At the PBE level, Ca2TiSnO6 (P4/mmm) (under 3 GPa pressure) shows a harmonic mean of the directional hole effective masses of 1.189 m0.
According to PBE, In2SbAs (P-4m2) has a softest optical mode frequency at q = 0 (negative if unstable) of 35.29 cm⁻¹.
At the AM05 level, ZrTiTa2Si4 (Pmm2) (lattice fixed to that of ZrTiV2Si4) shows a N(E) within ~0.2 eV of E_F of 0.472 states/eV per atom.
At the r2SCAN0 level, Ba2ScTaO6 (P4/mmm) shows a calculated minimum direct band gap of 3.529 eV. In experiments on Ba2ScTaO6 (Fm-3m), the band gap is 4.66 eV (powder, diffuse reflectance).